When BaAlSi (P-6m2) (on the lattice of BaAlGe) is calculated with PBE+D3(BJ), the density of states within about 0.2 eV of the Fermi energy is 0.466 states/eV per atom, the average Fermi velocity is 4.951 10⁵ m/s, the Voigt–Reuss–Hill shear modulus is 37.20 GPa, the VRH Young's modulus is 86.70 GPa, the elastic constant C11 is 106.9 GPa and the elastic constant C12 is 23.25 GPa.
We ran r2SCAN on Ga2Au (#225) (pressure: 5 GPa) and found that its density of states within about 0.2 eV of the Fermi energy is 0.275 states/eV per atom, its average Fermi velocity is 11.68 10⁵ m/s, its direction-averaged Drude plasma frequency is 7.821 eV and its orientation-averaged ρλ product is 11.04 10⁻¹⁶ Ω m².
We ran r2SCAN on Mo3Ta2 (#166) and found that its density of states within about 0.2 eV of the Fermi energy is 0.440 states/eV per atom, its Voigt–Reuss–Hill shear modulus is 103.2 GPa, its VRH Young's modulus is 271.8 GPa, its elastic constant C11 is 381.5 GPa, its elastic constant C12 is 173.2 GPa and its elastic constant C13 is 196.0 GPa.
When TaZr2C2N (#164) is calculated with r2SCAN, the density of states within about 0.2 eV of the Fermi energy is 0.260 states/eV per atom, the Voigt–Reuss–Hill shear modulus is 189.7 GPa, the VRH Young's modulus is 462.4 GPa, the elastic constant C11 is 514.2 GPa, the elastic constant C12 is 132.8 GPa and the elastic constant C13 is 168.9 GPa.
When CuRh (#59) is calculated with PBE, the density of states within about 0.2 eV of the Fermi energy is 1.307 states/eV per atom and the average Fermi velocity is 2.430 10⁵ m/s.
We ran PBEsol on WC-type NbN (#187) and found that its density of states within about 0.2 eV of the Fermi energy is 0.118 states/eV per atom, its direction-averaged Drude plasma frequency is 1.652 eV, its bare in-plane plasma frequency ωp,ab is 1.764 eV, its orientation-averaged ρλ product is 57.09 10⁻¹⁶ Ω m², its (ρλ)_ab is 51.01 10⁻¹⁶ Ω m² and its c-axis resistivity–mean free path product is 74.94 10⁻¹⁶ Ω m². When NbN (Fm-3m) is measured, the plasma energy is 8.89 eV (film, Drude-Lorentz fit to a published dielectric function) and the plasma energy is 7.17 eV (film, 295 K, Drude-Lorentz fit to published optical spectra).
We ran r2SCAN on ScLa3N (#221) and found that its density of states within about 0.2 eV of the Fermi energy is 1.029 states/eV per atom, its Voigt–Reuss–Hill shear modulus is 31.43 GPa, its VRH Young's modulus is 79.76 GPa, its elastic constant C11 is 93.68 GPa, its elastic constant C12 is 39.39 GPa and its elastic constant C44 is 34.66 GPa.
We ran PBEsol on Mo2NbTa (#35) and found that its density of states within about 0.2 eV of the Fermi energy is 0.655 states/eV per atom, its average Fermi velocity is 6.151 10⁵ m/s, its Voigt–Reuss–Hill shear modulus is 84.89 GPa, its VRH Young's modulus is 227.2 GPa, its direction-averaged Drude plasma frequency is 7.354 eV and its orientation-averaged ρλ product is 7.211 10⁻¹⁶ Ω m².
When SnAgAu2 (#187) is calculated with LDA, the density of states within about 0.2 eV of the Fermi energy is 0.494 states/eV per atom and the average Fermi velocity is 7.835 10⁵ m/s.
We ran r2SCAN on NiCuAl2 (P4/mmm) and found that its density of states within about 0.2 eV of the Fermi energy is 0.211 states/eV per atom and its average Fermi velocity is 9.663 10⁵ m/s.
We ran LDA on NiI (#225) and found that its density of states within about 0.2 eV of the Fermi energy is 0.723 states/eV per atom and its average Fermi velocity is 6.157 10⁵ m/s.
We ran PBEsol on C15 Pt2La and found that its density of states within about 0.2 eV of the Fermi energy is 0.376 states/eV per atom, its Voigt–Reuss–Hill shear modulus is 72.29 GPa, its VRH Young's modulus is 189.2 GPa, its elastic constant C11 is 239.0 GPa, its elastic constant C12 is 127.8 GPa and its elastic constant C44 is 86.18 GPa.
We ran LAK on AlB2-type NbB2 (#191) and found that its density of states within about 0.2 eV of the Fermi energy is 0.320 states/eV per atom and its average Fermi velocity is 8.717 10⁵ m/s.
We ran r2SCAN on RuNi (#123) and found that its density of states within about 0.2 eV of the Fermi energy is 1.176 states/eV per atom and its average Fermi velocity is 4.295 10⁵ m/s.
We ran LDA (VWN) on B2 ZnLa and found that its density of states within about 0.2 eV of the Fermi energy is 1.074 states/eV per atom and its average Fermi velocity is 3.978 10⁵ m/s.
When B2 AlNi (#221) (pressure: 7.5 GPa) is calculated with PBEsol, the density of states within about 0.2 eV of the Fermi energy is 0.398 states/eV per atom, the average Fermi velocity is 7.511 10⁵ m/s, the Voigt–Reuss–Hill shear modulus is 88.63 GPa, the VRH Young's modulus is 232.5 GPa, the elastic constant C11 is 261.0 GPa and the elastic constant C12 is 178.3 GPa. When AlNi (Pm-3m) at ambient pressure is measured, the shear modulus is 71.5 GPa (polycrystal, 295 K). When AlNi (B2, Pm-3m) at ambient pressure is measured, the C11 is 211.5 GPa. When AlNi (Pm-3m) at ambient pressure is measured, the Young's modulus is 183.1 GPa (ultrasonic pulse-echo) and the C12 is 137 GPa.
When RuTaGe (#129) is calculated with PBEsol, the density of states within about 0.2 eV of the Fermi energy is 0.610 states/eV per atom, the Voigt–Reuss–Hill shear modulus is 70.73 GPa, the VRH Young's modulus is 190.0 GPa, the elastic constant C11 is 252.3 GPa, the elastic constant C12 is 141.0 GPa and the elastic constant C13 is 170.1 GPa.
We ran PBEsol on Al (#225) (pressure: 2.5 GPa) and found that its density of states within about 0.2 eV of the Fermi energy is 0.375 states/eV per atom, its average Fermi velocity is 14.86 10⁵ m/s, its Voigt–Reuss–Hill shear modulus is 39.96 GPa, its VRH Young's modulus is 105.0 GPa, its elastic constant C11 is 138.3 GPa and its elastic constant C12 is 71.45 GPa. In experiments on Al (Fm-3m) at ambient pressure, the shear modulus is 25 GPa, the Young's modulus is 70 GPa (thin rod) and the C11 is 107 GPa (single crystal, 300 K). In experiments on Al (fcc, Fm-3m) at ambient pressure, the C12 is 62 GPa.
We ran r2SCAN on B1 HfN (+3% strain along the [001] axis, no transverse cell relaxation) and found that its density of states within about 0.2 eV of the Fermi energy is 0.309 states/eV per atom, its average Fermi velocity is 10.66 10⁵ m/s, its direction-averaged Drude plasma frequency is 9.120 eV, its bare in-plane plasma frequency ωp,ab is 9.232 eV, its ħω_p,c is 8.892 eV and its orientation-averaged ρλ product is 6.741 10⁻¹⁶ Ω m². In experiments on HfN (Fm-3m), the plasma energy is 8.09 eV (film, 295 K, Drude-Lorentz fit to published optical spectra), the plasma energy is 7.3 eV (film, 295 K, Drude-Lorentz fit to published optical spectra) and the plasma energy is 8.01 eV (film, 295 K, Drude-Lorentz fit to published optical spectra).
We ran r2SCAN on PtMo2Nb (#131) and found that its density of states within about 0.2 eV of the Fermi energy is 1.155 states/eV per atom.
When L10 AlTi (pressure: 6 GPa) is calculated with r2SCAN, the density of states within about 0.2 eV of the Fermi energy is 0.773 states/eV per atom and the average Fermi velocity is 4.213 10⁵ m/s.
When SnCuPdSb (#156) is calculated with PBE, the density of states within about 0.2 eV of the Fermi energy is 0.390 states/eV per atom and the average Fermi velocity is 8.898 10⁵ m/s.
When D022 Al3Ti (uniaxially strained by -2% along [110]) is calculated with PBEsol, the density of states within about 0.2 eV of the Fermi energy is 0.410 states/eV per atom, the average Fermi velocity is 4.811 10⁵ m/s, the direction-averaged Drude plasma frequency is 4.349 eV, the orientation-averaged ρλ product is 14.17 10⁻¹⁶ Ω m², the strain energy is 5.606 meV per atom and the σ (uniaxial, tension positive) is -5.907 GPa.
When InTe (Fm-3m) is calculated with vdW-DF-C09, the density of states within about 0.2 eV of the Fermi energy is 0.472 states/eV per atom and the average Fermi velocity is 9.803 10⁵ m/s.